SrCu₂Ag₃ (R3m, #160) was studied in DFT-HSE06, where its volume equals 19.9 Å³ per atom.
Within r²SCAN+D3(BJ), Sb2BiPTe2Se4 (Cm) (remark: doubtful: the cell and its end members may not have kept one structure) is found to have an energy of mixing from SbBiTeSe2 and SbPTeSe2 in the Cm structure of -7.062 meV/atom.
CaCrOTe (Pmn2₁, #31) was studied in DFT-HSE06, where its density of states within about 0.4 eV of the Fermi level equals 0.123 states/eV per atom, its spin polarisation near the Fermi level equals 25.38 % and its largest spin moment on one atom equals 3.220 μB.
CrPd₂Zn (Fmmm, #69) was studied in DFT-r2SCAN, where its volume equals 14.4 Å³ per atom.
Within PBEsol+SOC, RuCuBi2O6 (R3) (remark: not the ground state) is found to have a net moment of 0.12 μB per atom.
Zr3Sc3Ru2Pd4 (I4/mmm) (+0.8% biaxial strain in the (110) plane) was studied in DFT-r2SCAN, where its density of states within about 0.4 eV of the Fermi level equals 0.637 states/eV per atom, its energy relative to the unstrained cell equals 1.903 meV/atom and its mean in-plane stress, positive in tension equals 1.976 GPa.
Cd₃Sn₃S₂Se₄ (P-3m1, #164) was studied in PET-OMAD-S (machine-learned potential), where its energy of formation equals -0.46 eV per atom.
Within DFT (LDA), double perovskite Ba₂ScNbO₆ (remark: doubtful: it includes the strain energy of another functional's geometry) is found to have an energy of formation of -3.52 eV per atom.
Within DFT-PBEsol, ordered Ba₀.₇₅Sr₀.₂₅CaSn (Pm, #6) is found to have an energy of formation of -0.72 eV per atom.
Within DFT-PBEsol, AgAlSiTe₄ (I-4, #82) is found to have an elastic constant C13 of 27.22 GPa, an elastic constant C33 of 50.93 GPa, an elastic constant C44 of 26.45 GPa, a Poisson's ratio (Hill average) of 0.261, a longitudinal speed of sound in a polycrystal of 3.319 km/s and a transverse speed of sound in a polycrystal of 1.888 km/s.
Within DFT-r2SCAN, ordered PbS₀.₅Se₀.₅ (C2/m, #12) (ε_biax = -2% in the (001) plane) is found to have a lowest optical phonon at the zone centre (negative if imaginary) of 10.27 cm⁻¹.
Nb₂MoRu₄Cu (P4/mmm, #123) was studied in DFT-r2SCAN, where its density of states within about 0.2 eV of the Fermi level equals 0.568 states/eV per atom.
Within DFT-r2SCAN, BaNiCu (P-6m2, #187) (with the lattice vectors of BaNiZn) is found to have a mean distance to the nearest neighbour of 2.777 Å and a mean distance from the Cu site to its 3 nearest neighbours of 2.467 Å.
delta-tungsten mononitride (P-6m2, #187) was studied in DFT-PBEsol, where its density of states within about 0.2 eV of the Fermi level equals 0.491 states/eV per atom and its mean Fermi velocity equals 7.368 10⁵ m/s.
Ti₃AlC (Pm-3m, #221) (+2.25% [110] uniaxial strain) was studied in optB88-vdW, where its density of states within about 0.2 eV of the Fermi level equals 0.648 states/eV per atom, its energy relative to the unstrained cell equals 4.799 meV/atom and its uniaxial stress, positive in tension equals 4.703 GPa.
CoAuIn₃ (P3m1, #156) (at 3 GPa) was studied in DFT-r2SCAN, where its density of states within about 0.2 eV of the Fermi level equals 0.308 states/eV per atom, its Drude plasma energy (mean over directions) equals 4.298 eV, its Drude plasma energy (in the basal plane) equals 4.731 eV, its Drude plasma energy (along c) equals 3.265 eV, its resistivity times mean free path, ρλ (mean over directions) equals 19.04 10⁻¹⁶ Ω m² and its resistivity times mean free path, ρλ (in the basal plane) equals 15.89 10⁻¹⁶ Ω m².
YTaAs (I4/mmm) was studied in optB88-vdW, where its volume equals 20.5 Å³ per atom.
hexagonal cadmium telluride (at 2 GPa) was studied in DFT-r2SCAN (remark: doubtful: two programs disagree under PBEsol), where its lattice thermal conductivity along the c axis at 300 K equals 4.906 W/(m K). In experiments on CdTe (F-43m) at ambient pressure, the thermal conductivity is 5.222 W/(m K) (295 K, photopyroelectric diffusivity and effusivity).
Within DFT-HSE06, Na₂HgSiSe₄ (I-42m, #121) is found to have a hole mass (harmonic mean over directions) of 1.109 m_e.
AlYSn₂ (I4/mmm, #139) was studied in HISS, where its lowest optical phonon at the zone centre (negative if imaginary) equals 56.75 cm⁻¹.
hexagonal lanthanum oxide (under +5.4% shear between [1-100] and [0001]) was studied in DFT-r2SCAN, where its lowest optical phonon at the zone centre (negative if imaginary) equals 101.3 cm⁻¹, its mean lattice thermal conductivity at 300 K equals 3.451 W/(m K), its lattice thermal conductivity across the c axis at 300 K equals 3.489 W/(m K), its lattice thermal conductivity along the c axis at 300 K equals 3.375 W/(m K) and its mean lattice thermal conductivity at 300 K with a single isotope of each element equals 3.452 W/(m K).
Within HSE06+BSE, Rb₂LaScS₄ (P-3m1, #164) (remark: doubtful) is found to have a binding energy of the lowest direct exciton of 0.778 eV, an energy of the lowest bright exciton of 2.611 eV and a refractive index at 589 nm with excitons of 2.544.
Within TASK, ordered GaSe₀.₅S₀.₅ (R3m, #160) (-1% [1-100] uniaxial strain) is found to have a theoretical band gap of 2.26 eV.
WNi₃ (Pm-3m, #221) was studied in DFT-PBEsol, where its elastic constant C12 equals 232.0 GPa, its elastic constant C44 equals 88.97 GPa, its largest spin moment on one atom equals 0.553 μB, its Poisson's ratio (Hill average) equals 0.380, its longitudinal speed of sound in a polycrystal equals 5.255 km/s and its transverse speed of sound in a polycrystal equals 2.310 km/s.
Within optB88-vdW, YIrP2 (I-4m2) is found to have a theoretical band gap of 0.00 eV.
Nb₂PtAu (P4/mmm, #123) (with the lattice vectors of Nb₂PtNi) was studied in DFT-HSE06 (remark: doubtful), where its density of states within about 0.2 eV of the Fermi level equals 0.379 states/eV per atom and its mean Fermi velocity equals 5.835 10⁵ m/s.
Within DFT (LDA), ordered Mg₀.₁₂₅Zn₀.₈₇₅S₀.₁₂₅Se₀.₈₇₅ (P3m1, #156) (remark: doubtful: it includes the strain energy of another functional's geometry) is found to have an energy of formation of -0.75 eV per atom.
Within DFT-PBEsol, ordered PbCdS₁.₅Se₀.₅ (R-3m, #166) is found to have a lowest optical phonon at the zone centre (negative if imaginary) of 44.66 cm⁻¹.
ordered AgAlS₀.₅Se₁.₅ (C2, #5) was studied in r²SCAN+rVV10, where its mean electron mass equals 0.19 electron masses.
Within DFT (LDA), Si₅C (P3m1, #156) (remark: without LO-TO splitting) is found to have a top optical phonon of 737 cm⁻¹.
ordered Ti₃Mo₀.₅W₀.₅Ge₂ (C2/m, #12) was studied in DFT-r2SCAN, where its energy of formation equals -0.51 eV per atom.
NaCuC₂ (P4/mmm, #123) was studied in B3PW91, where its theoretical smallest direct gap equals 2.726 eV.